DFT results

formula, space group, case, functional, result, observed
V2GeC, P63/mmc, -, "r2SCAN, at 300 K with vibrations", average volume per atom 11.9 Å^3/atom, -
Ni3(BO3)2, Pnnm, -, r2SCAN+U, spin magnetic moment μS on the nickel atom 1.72 Bohr magnetons, -
Co3Sn2S2, R-3m, -, rVV10, enthalpy of formation -0.33 eV/atom, -
2H-tin disulfide, -, on the r2SCAN+rVV10 structure, "r2SCAN+rVV10 with independent particles and r2SCAN+rVV10's gap, at long wavelengths", refractive index (RI) 2.75; birefringence 0.128, "refractive index 2.72 (CdI2 type, single crystal, at 2100 nm, in the basal plane, 300 K, reflectivity), size of the birefringence 0.69 (CdI2 type, single crystal, at 690 nm)"
orthorhombic Ga1 K1 Se4 Sn1, I222, on the r2SCAN+rVV10 structure, LAK, computed bandgap 2.30 eV, "Ga1 K1 Se4 Sn1 (γ, cubic, Pa-3): band gap 2.1 eV"
tetragonal Cl3 Cs1 In1, I4/m, on the r2SCAN+rVV10 structure, HISS, computed bandgap 2.84 eV, "optical gap 3.0 eV (charge-ordered distorted double perovskite, 300 K, optical absorbance)"
orthorhombic iridium disulfide, Pnma, -, r2SCAN+rVV10, cohesive energy 5.11 eV/atom, cohesive energy 4.77 eV per atom
cadmium silicon phosphide chalcopyrite, -, -, vdW-DF-cx, bulk modulus B0 81 GPa, bulk modulus 97 GPa (chalcopyrite)
AlB2-type magnesium diboride, -, -, r2SCAN+rVV10, elastic stiffness coefficient c33 282 GPa; elastic stiffness coefficient c44 76.9 GPa; elastic stiffness coefficient c66 198 GPa, -
stannite-type copper cobalt tin sulfide, -, -, PBE, lattice constant a 5.414 angstrom; length of lattice vector c 10.729 angstrom, a = 5.402 Å (tetragonal)
orthorhombic Br1 Cs1 I2 Pb1, Pnma, -, HSE06+D3, computed bandgap 2.37 eV, -
monoclinic Cu1 Ga3 K2 Se6, C2/c, -, HSE06, lattice constant a 11.102 angstrom; b-axis length 11.143 angstrom; length of lattice vector c 20.962 angstrom; angle β between lattice vectors a and c 97.69 degrees, -